First-principles data

AlPd$_2$Nb (space group P6$_3$/mmc, hexagonal) by r2SCAN → N(E) within ~0.2 eV of E$_F$ 0.652 states/eV per atom
LaNiGa3 (space group I4mm), +1.5% uniaxial strain along [001] by PBEsol+DMFT → largest lasting magnetic moment of any d shell in the paramagnetic regime 0.056 μB, largest instantaneous d-shell moment m$_{inst}$ 0.984 μB, quasiparticle mass enhancement factor m*/m$_b$ 1.096
SnZrO$_4$ (space group Pmmm, orthorhombic) by r2SCAN50 (remark: doubtful: it includes the strain energy of another functional's geometry) → energy relative to the ordered I41md structure -21.23 meV/atom
GaBAs$_2$ (space group R3m, rhombohedral) by PET-OMat-S (machine-learned potential) → mean atomic volume 18.6 Å³ per atom
thallous fluoride (TlF) (space group Pbcm, orthorhombic) by rev-vdW-DF2 → mean atomic volume 21.6 Å³ per atom [expt.: volume 21.68 Å³/atom (diffraction)]
Mg$_6$Cr (space group Fm$\bar{3}$m, cubic) by r2SCAN (remark: not the ground state) → calculated density 2.018 g/cm³, nearest-neighbor distance averaged over all atoms 3.064 angstrom, a-axis lattice constant 8.667 angstrom, mean bond length between the Cr site and its 12 nearest neighbours 3.064 angstrom
Fe$_5$Cr$_3$ (space group Cmmm, orthorhombic), (001) biaxial strain, ε = -1% by r2SCAN (remark: doubtful) → calculated band gap 0.00 eV
Ta$_3$TiC$_4$ (space group C2/m, monoclinic) by r2SCAN → enthalpy of formation -0.85 eV/atom